Simulation summary

Compound  Symmetry  System  Theory  Result  expt.
Pd2CoFe(100)  I4/mmm, tetragonal  film thickness 7.5 Å  DFT-LDA  work function Φ 4.84 eV  -
SnPdAg2F8(110)  P-1, triclinic  film thickness 7.5 Å  DFT (r2SCAN)  mean nearest-neighbor separation 2.040 Å; slab thickness between the outermost nuclei 6.782 Å; separation of the closest pair of atoms 1.938 Å  -
Ruddlesden-Popper Sr2TiO4  I4/mmm  -  SevenNet-0 (machine-learned potential)  mean atomic volume 14.0 Å³ per atom  volume 13.58 Å³/atom (diffraction)
TaLaBa2O6  C2/m, monoclinic  -  WC  mean atomic volume 16.0 Å³ per atom  -